At the HSEsol level, CdF$_6$Tl$_4$ in I4/mmm, No. 139 shows a volume of 20 Å³ per atom. At the r²SCAN level, Br$_3$KMg in Pnma, No. 62 shows a volume of 29 Å³ per atom. According to GGA-PBE, ClFeHO in Pmc2$_1$, No. 26 has a volume of 14 Å³ per atom. According to r2SCANh, BaO in P4/nmm has a volume of 20 Å³ per atom. At the rev-vdW-DF2 level, Cs3ScBr6 in R-3 shows a volume of 41 Å³ per atom. Experimentally, HfSSi (P4/nmm) has a volume of 16.52 Å³/atom (diffraction). According to r²SCAN, HfSSi in P4/nmm, No. 129 (spin polarisation off) has a volume of 17 Å³ per atom. At the r2SCAN+D4 level, mercury(II) bromide iodide (HgIBr) in Cm, No. 8 shows a volume of 37 Å³ per atom. In the lab, CdV2O6 (C2/m) shows a volume of 12.01 Å³/atom (diffraction). At the r2SCAN+rVV10 level, CdV2O6 in Cmce shows a volume of 14 Å³ per atom. According to r²SCAN, BaFRhTe in P4/nmm, No. 129 has a volume of 23 Å³ per atom. As measured, RhSi (P21/c) has a volume of 13.04 Å³/atom (diffraction). At the r²SCAN level, RhSi in P21/c shows a volume of 13 Å³ per atom. According to r²SCAN, XA-type CoFe$_2$Si has a volume of 11 Å³ per atom. According to r2SCAN+U, Li2Mn9O16 in P-4 has a volume of 11 Å³ per atom. At the r2SCAN+rVV10 level, CsKCuSb in Cmcm shows a volume of 35 Å³ per atom. According to r²SCAN, Al$_3$Ti$_2$Zr$_2$ in P6/mmm, No. 191 (spin polarisation off) has a volume of 18 Å³ per atom. According to r2SCAN+rVV10, PdSTe in Pca2$_1$, No. 29 has a volume of 23 Å³ per atom. According to r2SCAN+U, NiPdF4 in Cmmm has a volume of 13 Å³ per atom. Measurements on CdF2 (Fm-3m) find a volume of 13.03 Å³/atom (diffraction). According to r2SCAN+rVV10, cadmium(II) fluoride (CdF$_2$) in R$\bar{3}$m, No. 166 has a volume of 13 Å³ per atom. At the r2SCAN+rVV10 level, GeNa$_2$Se$_4$Zn in I$\bar{4}$, No. 82 shows a volume of 26 Å³ per atom. Measurements on ZnCN2 (I-42d) find a volume of 13.16 Å³/atom (293 K, diffraction). According to r2SCAN+D4, zinc cyanamide (ZnCN$_2$) in I$\bar{4}$2d, No. 122 has a volume of 13 Å³ per atom. According to r2SCAN0, Ba$_2$BeF$_6$ in I4/mmm, No. 139 has a volume of 14 Å³ per atom. In the lab, PbBrF (P4/nmm) shows a volume of 22.10 Å³/atom (diffraction). At the r²SCAN level, lead bromofluoride (PbBrF) in Pnma, No. 62 shows a volume of 24 Å³ per atom. According to r²SCAN, HgPt$_2$RbTl in Pmmm, No. 47 has a volume of 26 Å³ per atom. At the r²SCAN level, potassium trichloride (KCl$_3$) in Pccm, No. 49 shows a volume of 31 Å³ per atom. At the r²SCAN level, O$_6$RaSrTi$_2$ in Cmc2$_1$, No. 36 shows a volume of 14 Å³ per atom. According to r²SCAN, Co2ReSn in Fm-3m has a volume of 14 Å³ per atom. At the GGA-PBE level, B$_2$CsF$_7$ in P$\bar{4}$2$_1$m, No. 113 shows a volume of 18 Å³ per atom. According to r²SCAN, sodium hydrogen selenide (NaHSe) in P2$_1$/m, No. 11 has a volume of 19 Å³ per atom. According to r²SCAN, LiCrSe in P4/nmm has a volume of 18 Å³ per atom. At the GGA-PBE level, As$_3$Np$_3$Sr in R3c, No. 161 shows a volume of 25 Å³ per atom. Experiment gives HgCl (I4/mmm) a volume of 27.35 Å³/atom (diffraction). According to r2SCAN+rVV10, mercury(I) chloride (HgCl) in I4/mmm, No. 139 has a volume of 27 Å³ per atom. At the r²SCAN level, EuLi$_2$Rh$_2$ in I4/mmm, No. 139 shows a volume of 18 Å³ per atom. At the r2SCAN0 level, CsPF6 in P63/mmc shows a volume of 17 Å³ per atom.